Computed values

crystal & symmetry & experiment & method & mean atomic volume [Å³ per atom] \\
\hline
TaNiGa & P-62m & - & DFT-PBEsol & 13.9 \\
Zr2NiS4 & Cm, no. 8 & - & DFT-HSE06 & 19.3 \\
bcc elemental sodium & - & volume = 37.71 Å³/atom (5 K, diffraction) & WC & 36.3 \\
Ba4AsBr5 & Immm, no. 71 & - & DFT-PBEsol & 38.8 \\
Ag2Rh2Pt5 & Imm2, no. 44 & - & DFT-r2SCAN & 15.3 \\
Ti4SiCN & Cmc21, no. 36 & - & HSEsol & 11.9 \\
Pb2CdSSe2 & C2, no. 5 & - & DFT-r2SCAN & 26.3 \\
MgPb4S4Se & C2/m, no. 12 & - & DFT-r2SCAN & 25.6 \\
TaPd6Zn & P4/mmm, no. 123 & - & DFT-r2SCAN & 14.9 \\
MoSSe & Pmma, no. 51 & - & rev-vdW-DF2 & 19.2 \\
Cr2Al & P-3m1 & - & DFT-r2SCAN & 12.2 \\
Nb2Co & I4/mcm, no. 140 & - & r2SCAN+rVV10 & 15.3 \\